Computed values

| crystal | space group | method | remark | result | measured |
|---|---|---|---|---|---|
| rutile nickelous fluoride | - | r2SCAN+U | - | largest site-resolved magnetic moment 1.75 μB; net magnetization 0.00 T; lowest energy among non-FM spin configurations, referenced to FM -20 meV per magnetic atom | ordered moment = 2 μB (tetragonal, for Ni, 23 K) |
| Nd7Mo7O30 | R-3, rhombohedral | r2SCAN+U | 4f moments left out; the magnetic order is undecided | largest site-resolved magnetic moment 1.67 μB; net magnetization 0.06 T; lowest energy among non-FM spin configurations, referenced to FM 0.0 meV per magnetic atom | - |
| Ag4Ni2TeO7 | C2 | r2SCAN+U | - | largest site-resolved magnetic moment 1.68 μB; net magnetization 0.00 T; absolute spin polarisation at the Fermi level 0.00 %; lowest energy among non-FM spin configurations, referenced to FM -4 meV per magnetic atom | - |
| CuPdO2 | Pmna, orthorhombic | r2SCAN+U | - | largest site-resolved magnetic moment 0.61 μB; net magnetization 0.00 T; lowest energy among non-FM spin configurations, referenced to FM -30 meV per magnetic atom | - |
| Mn2HS | Cmcm, orthorhombic | r²SCAN | the magnetic order is undecided | largest site-resolved magnetic moment 3.44 μB; net magnetization 0.00 T; absolute spin polarisation at the Fermi level 0.00 %; lowest energy among non-FM spin configurations, referenced to FM -178 meV per magnetic atom | - |
| NiIr2O6 | P42/mnm | LDA | - | largest site-resolved magnetic moment 0.75 μB; net magnetization 0.00 T; absolute spin polarisation at the Fermi level 0.00 %; lowest energy among non-FM spin configurations, referenced to FM -19 meV per magnetic atom | - |
| cupric tungstate (CuWO4) | P-1, triclinic | r2SCAN+U | the magnetic order is undecided | largest site-resolved magnetic moment 0.77 μB; net magnetization 0.04 T; lowest energy among non-FM spin configurations, referenced to FM -0.3 meV per magnetic atom | CuWO4 (triclinic cuproscheelite, P-1): ordered moment = 0.67 μB (for Cu) |
| Lu2CrTaO7 | Imma | r2SCAN+U | - | largest site-resolved magnetic moment 2.46 μB; net magnetization 0.00 T; lowest energy among non-FM spin configurations, referenced to FM -1 meV per magnetic atom | - |
| Cu5Al9TiS20 | Cm, monoclinic | r²SCAN | the magnetic order is undecided | largest site-resolved magnetic moment 0.13 μB; net magnetization 0.00 T; absolute spin polarisation at the Fermi level 1 %; lowest energy among non-FM spin configurations, referenced to FM 0.0 meV per magnetic atom | - |
| Ba6Gd2Os3O18 | C2/m, monoclinic | r²SCAN | the magnetic order is undecided | largest site-resolved magnetic moment 6.82 μB; net magnetization 0.00 T; absolute spin polarisation at the Fermi level 0.00 % | - |
| Mn3Co2 | I4/mmm | r²SCAN | - | largest site-resolved magnetic moment 3.31 μB; net magnetization 0.00 T; absolute spin polarisation at the Fermi level 0.00 %; lowest energy among non-FM spin configurations, referenced to FM -109 meV per magnetic atom | - |
| Fe7Si6 | R-3, rhombohedral | r²SCAN | the magnetic order is undecided | largest site-resolved magnetic moment 3.01 μB; net magnetization 0.19 T; absolute spin polarisation at the Fermi level 16 %; lowest energy among non-FM spin configurations, referenced to FM -4 meV per magnetic atom | - |
| Lu2Mo2O7 | I4_1/a, tetragonal | r2SCAN+U | - | largest site-resolved magnetic moment 1.13 μB; net magnetization 0.35 T; lowest energy among non-FM spin configurations, referenced to FM 3 meV per magnetic atom | - |
| MnIrO4 | Cmmm | r²SCAN | - | largest site-resolved magnetic moment 2.71 μB; net magnetization 0.40 T; absolute spin polarisation at the Fermi level 65 %; lowest energy among non-FM spin configurations, referenced to FM 17 meV per magnetic atom | - |
| CaMnB4 | P4/mmm, tetragonal | r²SCAN | - | largest site-resolved magnetic moment 2.76 μB; net magnetization 0.00 T; absolute spin polarisation at the Fermi level 0.00 %; lowest energy among non-FM spin configurations, referenced to FM -110 meV per magnetic atom | - |
| YGa | Cmcm | r²SCAN | - | largest site-resolved magnetic moment 0.10 μB; net magnetization 0.06 T; absolute spin polarisation at the Fermi level 42 %; lowest energy among non-FM spin configurations, referenced to FM 11 meV per magnetic atom | - |
| MnZrF6·5H2O | C2, monoclinic | r2SCAN+U+rVV10 | - | largest site-resolved magnetic moment 4.25 μB; net magnetization 0.00 T; lowest energy among non-FM spin configurations, referenced to FM -1 meV per magnetic atom | - |
| Cr2Rh4Ga2Al5 | R-3m | r²SCAN | - | largest site-resolved magnetic moment 3.07 μB; net magnetization 0.00 T; absolute spin polarisation at the Fermi level 0.00 %; lowest energy among non-FM spin configurations, referenced to FM -8.2 meV per magnetic atom | - |
| FePdPtTiO6 | Cccm, orthorhombic | r2SCAN+U | - | largest site-resolved magnetic moment 3.54 μB; net magnetization 0.00 T; lowest energy among non-FM spin configurations, referenced to FM -5 meV per magnetic atom | - |
| CrMn4Cu2Al5Si6 | P4mm | r²SCAN | - | largest site-resolved magnetic moment 0.96 μB; net magnetization 0.02 T; absolute spin polarisation at the Fermi level 70 %; lowest energy among non-FM spin configurations, referenced to FM -15 meV per magnetic atom | - |
| BaLa2MnSe5 | I4/mcm, tetragonal | r²SCAN | - | largest site-resolved magnetic moment 4.11 μB; net magnetization 0.00 T; lowest energy among non-FM spin configurations, referenced to FM -20 meV per magnetic atom | - |
| Mo4Al3Ge5 | Pm, monoclinic | r²SCAN | the magnetic order is undecided | largest site-resolved magnetic moment 0.23 μB; net magnetization 0.00 T; absolute spin polarisation at the Fermi level 0.00 %; lowest energy among non-FM spin configurations, referenced to FM -1 meV per magnetic atom | - |
| CrVO4-type vanadium(III) orthophosphate | Cmcm, orthorhombic | r²SCAN | - | largest site-resolved magnetic moment 1.50 μB; net magnetization 0.00 T; lowest energy among non-FM spin configurations, referenced to FM -32 meV per magnetic atom | ordered moment = 0.8 μB (for V, 2 K, neutron powder diffraction) |
| NaFeS2 | C2/c, monoclinic | r²SCAN | - | largest site-resolved magnetic moment 3.30 μB; net magnetization 0.00 T | - |